Calculated properties

rock-salt ZnTe (space group Fm-3m) | DFT (PBEsol) | density 7.104 g/cc | average distance from each atom to its closest neighbor 2.825 Å | lattice parameter a 5.651 Å | closest interatomic contact involving zinc 2.825 Å; vs lab value: ZnTe (zincblende, F-43m): density = 5.6 g/cm³ (300 K)
LaFeLu2O6 (space group Amm2) | DFT (PBE) (remark: doubtful) | harmonic mean of the directional hole effective masses 2.581 m_0
Sc2BiFeO6 (space group Cm) | DFT (PBEsol) | formation energy per atom -2.28 eV/atom
Co2ZrSi2 (space group I4/mmm) | WC | calculated energy band gap 0.00 eV
BiSbTe3 (space group R3m) | r²SCAN+rVV10+SOC | calculated energy band gap 0.00 eV
Ga2AlBN4 (space group Pm) | mBJ | conduction-band effective mass 0.34 m_0
Ni2GaSb (space group Pmn21), under biaxial strain of +1.2% in the (001) plane | DFT (PBE) | average volume per atom 15.9 Å³/atom
NbTiN2 (space group P-6) | DFT (PBEsol) | density 6.468 g/cc | average distance from each atom to its closest neighbor 2.028 Å | lattice parameter a 5.118 Å | lattice constant c 5.732 Å | first-shell ⟨d⟩ at the Ti site 2.048 Å
Zr2VRu3Si3 (space group Amm2), under biaxial strain of +1% in the (001) plane | BLYP | total magnetic moment per atom 0.13 μB per atom
Sc2InN3 (space group P4/mmm), +3% uniaxial deformation along [001] | MACE-MPA-0 (machine-learned potential) (remark: without LO-TO splitting) | highest optical phonon frequency at Γ 531 1/cm
ordered Ga0.625Al0.375As0.5Sb0.5 (space group Cm) | SevenNet-l3i5 (machine-learned potential) | compression modulus 50 GPa
ordered Ta0.25Nb0.75N (space group P-6m2), under biaxial strain of +1.5% in the (10-10) plane | DFT (LDA) | N(E) within ~0.2 eV of EF 0.194 states/eV per atom | strain energy per atom 10.06 meV/atom | average in-plane stress (σxx + σyy)/2 (tensile > 0) 10.30 GPa
simple cubic Sn | DFT (r2SCAN) | average band velocity magnitude at EF 13.51 10⁵ m/s | Voigt–Reuss–Hill shear modulus 18.26 GPa | aggregate Young's modulus Y (VRH) 49.20 GPa | single-crystal elastic constant C11 131.3 GPa | single-crystal elastic constant C12 14.90 GPa | single-crystal elastic constant C44 6.14 GPa; vs lab value: Sn (I41/amd): shear modulus = 20.8 GPa (polycrystal, rolled); Sn (β, I41/amd): Young's modulus = 49.9 GPa (293 K)
cubic CdZrO3 | DFT (PBEsol) | compression modulus 169 GPa
ZnCdAl (space group P4mm) | DFT (PBEsol) (remark: without LO-TO splitting) | highest optical phonon frequency at Γ 278 1/cm
hcp Cd (space group P63/mmc), +2% (0001) biaxial strain, out-of-plane dimension fixed | AM05 | frequency of the lowest Γ-point optical mode (negative values denote imaginary frequencies) 45.70 1/cm
BSb, 2D form, both in-plane lattice constants changed by -1% | SevenNet-0 (machine-learned potential) | strain energy per atom 5.576 meV/atom | mean in-plane stress (σxx + σyy)/2 (negative in compression) -1.432 N/m
Pb2ZrTiO6 (space group P4/mmm) | DFT (PBE) | average volume per atom 13.6 Å³/atom
BaSrRuO4 (space group I4mm) | DFT (PBEsol) | average volume per atom 14.2 Å³/atom
ordered Mg0.5Cd0.25Zn0.25O (space group P4/mmm), under biaxial strain of -3% in the (001) plane | DFT (PBEsol) | lattice parameter a 4.268 Å | lattice constant c 4.531 Å | density 5.841 g/cc | average distance from each atom to its closest neighbor 2.134 Å | shortest Mg–X distance (X in the first shell) 2.134 Å | longest Mg–neighbour distance in the first coordination sphere 2.266 Å
CsO3Cl (space group R3m), under biaxial strain of -0.75% in the (11-20) plane | PBE0@PBE | calculated min. direct gap 7.835 eV
NaGa4 (space group I4/mmm), -0.5% uniaxial strain along [001] | DFT (LDA) | average volume per atom 18.7 Å³/atom; vs lab value: unstrained NaGa4 (I4/mmm): volume = 20.17 Å³/atom (diffraction)
Ni3Zn3Pb2 (space group Pmm2) | MACE-MPA-0 (machine-learned potential) | formation energy per atom 0.08 eV/atom
ordered SnS1.25Se0.75 (space group P3m1), under biaxial strain of -3% in the (0001) plane | MACE-MPA-0+D3(BJ) (machine-learned potential) | average volume per atom 22.6 Å³/atom
ZrTaSi2 (space group P21/m) | DFT (PBEsol) | Ta-site bond length averaged over the 7 nearest neighbours 2.679 Å
BaMnSb2 (space group I4/mmm) | RPBE | maximum atom-resolved spin moment 4.027 μB; vs lab value: ordered moment = 3.95 μB (for Mn, at 4 K, by neutron diffraction, on a single crystal)
Ag2CuAl2 (space group Immm) | PET-MAD-S 1.6 (machine-learned potential) | average volume per atom 15.5 Å³/atom
LiGaSSe (space group P-3m1), on the lattice of InGaSSe | PBE+D3(BJ) | average distance from each atom to its closest neighbor 2.451 Å | Li-site bond length averaged over the 4 nearest neighbours 2.462 Å
ordered W0.5Mo0.5S2, 2D form, both in-plane lattice constants changed by -1% | DFT (PBE) | strain energy per atom 3.403 meV/atom | mean in-plane stress (σxx + σyy)/2 (negative in compression) -1.765 N/m
Pr3InO (space group Pm-3m) | WC | total magnetic moment per atom 1.45 μB per atom
YAH (YAlO3), -0.8% uniaxial deformation along [1-100] | MACE-MPA-0+D3(BJ) (machine-learned potential) | average volume per atom 11.8 Å³/atom; vs lab value: unstrained YAlO3 (P63/mmc): volume = 12.34 Å³/atom (diffraction)
ordered Hf0.5Zr0.5O2 (space group Pban) | DFT (LDA) | average volume per atom 10.7 Å³/atom